Computed values

At the DFT-PBEsol level, InGa₄P₅ in R3m (at the lattice parameters of InGa₄As₅) shows a calculated electronic band gap of 0.4 eV.

According to HSEsol, Y₂Ru₂Zn in Immm (under +3.6% shear between [010] and [100]) has a calculated electronic band gap of 0.0 eV.

At the hybrid DFT (HSE06) level, La₂O₂Se in I4/mmm (+1% biaxial strain in (001), no Poisson relaxation) shows a calculated electronic band gap of 3.4 eV.

At the hybrid DFT (HSE06) level, HfIrRhNi in Pmmm shows a calculated electronic band gap of 0.0 eV.

According to DD-r2SCANH, KNaTeBrCl5 in P1 has a calculated electronic band gap of 5.0 eV.

In experiments on Zr2Co (I4/mcm), the band gap is 0 eV (a metal, no gap). According to DFT (LDA), Zr₂Co in I4/mcm has a calculated electronic band gap of 0.0 eV.

At the DFT-PBEsol level, SrBi₂Al₂O₇ in R32 shows a calculated electronic band gap of 3.3 eV.

According to DFT-PBEsol, Ba₃SrGa₄Si₄ in P-6m2 (uniaxial strain ∥ [0001]: -1.5%) has a calculated electronic band gap of 0.0 eV.

According to GW (G₀W₀@PBEsol), α-SrSiO₃ in C2/c (biaxially strained by +1.2% in the (001) plane) has a calculated electronic band gap of 7.0 eV.

According to hybrid DFT (HSE06), SrMg₃SnN₄ in Cm (+2.25% biaxial strain in (001), no Poisson relaxation) has a calculated electronic band gap of 2.0 eV.

According to hybrid DFT (HSE06), ScHfTaO₆ in P4₂nm (uniaxial strain ∥ [100]: +1.5%) has a calculated electronic band gap of 5.0 eV.

At the hybrid DFT (HSE06) level, Sr₃MoO₆ in C2/m shows a calculated electronic band gap of 3.7 eV.

At the DD-RSH-CAM level, NaCaLaF₆ in P3 (biaxially strained by -1% in the (0001) plane) shows a calculated electronic band gap of 13.5 eV.

At the TM level, gamma-TiCu in P4/nmm (+3% shear strain between [100] and [001]) shows a calculated electronic band gap of 0.0 eV.

At the LDA+U level, Mg2Zn3SSe4 in R3m (+1.6% biaxial strain in the (10-10) plane, other dimensions held) shows a calculated electronic band gap of 1.4 eV.

At the r2SCAN+rVV10 level, SnCdS₂ in P4/mmm shows a calculated electronic band gap of 0.0 eV.